Pt3Ag2Cu2 (C2/m) by PET-OMat-S (machine-learned potential) => energy of formation -0.02 eV per atom
Ir7Sn (Fm-3m) by GGA-PBEsol => volume 14.6 Å³ per atom
SnGe2SiSe8 (P-4) by GGA-PBEsol => lattice constant a 5.822 Å, lattice constant c 9.735 Å, density 4.649 g/cm³, mean distance to the nearest neighbour 2.353 Å
TlRbSn2O3 (R-3m), on the lattice of CsRbSn2O3 by DD-PBE0 => calculated band gap 1.45 eV
Li2ZnSn (F-43m) by GGA-PBEsol => volume 16.6 Å³ per atom [experiment: Li2ZnSn (Fm-3m): volume 18.38 Å³/atom (diffraction)]
RbKAgAs (P2_1/m) by HSE => calculated band gap 1.70 eV
La3Au2Ga2 (C2/m) by r²SCAN => volume 26.8 Å³ per atom
Cu2BiSbS2Cl4 (Amm2) by HSE => calculated band gap 1.34 eV
CdZn3S2Se2 (Pmm2) by DFT-LDA => hole mass (harmonic mean over directions) 0.295 m_e
La4PtSe3 (Cmmm), +1% uniaxial strain along [010] by v2-sregTM => density of states within about 0.2 eV of the Fermi level 0.664 states/eV per atom
Hg3SSe2 (P3m1), +1% uniaxial strain along [0001] by r²SCAN => lattice constant a 4.303 Å, lattice constant c 21.42 Å, density 7.656 g/cm³, mean distance to the nearest neighbour 2.636 Å, shortest distance from Se to its first shell of neighbours 2.668 Å, longest distance from Se to its first shell of neighbours 2.702 Å
Cu5In2Sn (I4/mmm) by PET-OMat-S (machine-learned potential) => elastic constant C11 85.49 GPa, elastic constant C12 91.07 GPa, elastic constant C13 83.87 GPa, elastic constant C33 120.6 GPa, elastic constant C44 41.47 GPa